Crystal & Space group & System & Functional & Result & lab value \\
\hline
CaZn2S3 & C2/m & - & GGA-PBEsol & volume 17.9 Å³/atom & - \\
HoTlSe2 & R-3m & - & PET-OMat-S (machine-learned potential) & volume 29.3 Å³/atom & - \\
ZrCoNiZn & F222 & - & DFT-LDA & density of states within about 0.2 eV of the Fermi level 0.686 states/eV per atom; mean Fermi velocity 3.141 10⁵ m/s & - \\
Hf2Ru2SiGe3 & Amm2 & - & r2SCAN meta-GGA & density of states within about 0.2 eV of the Fermi level 0.294 states/eV per atom & - \\
C10H6Cl2AgI4N2 & P-1 & - & rVV10 & formation energy -0.08 eV/atom & - \\
C10H8BrN3O2 & P2_1/m & - & rVV10 & volume 10.5 Å³/atom & volume 11.20 Å³/atom (250 K, diffraction) \\
Li2LaYS4 & I-4m2 & - & HSE06 hybrid DFT & computed smallest direct gap 3.151 eV & - \\
Ba2FeIrO6 & P-3m1 & - & r2SCAN meta-GGA & largest spin moment on one atom 3.980 μB & - \\
LiNaSO4 & I-4 & - & GGA-PBEsol & lowest optical phonon at the zone centre (negative if imaginary) 107.0 cm⁻¹; mean electronic relative permittivity 2.135; long-wavelength refractive index (mean over directions) 1.461; birefringence (extraordinary less ordinary index) 0.004 & LiNaSO4 (P31c): refractive index 1.495 (powder, at 589 nm, along c, grain immersion in white light) \\
Hf2Pt6B & Fm-3m & - & GGA-PBEsol & volume 15.2 Å³/atom & - \\
Ni4ZnGaN2 & P-6m2 & - & OFR2 & density of states within about 0.2 eV of the Fermi level 0.726 states/eV per atom & - \\
Ga2AlBP3Sb & P3m1 & (0001) plane strained biaxially by +0.75% & PET-MAD-S 1.6 (machine-learned potential) & energy relative to the unstrained cell 1.100 meV/atom; mean in-plane stress, positive in tension 1.162 GPa & - \\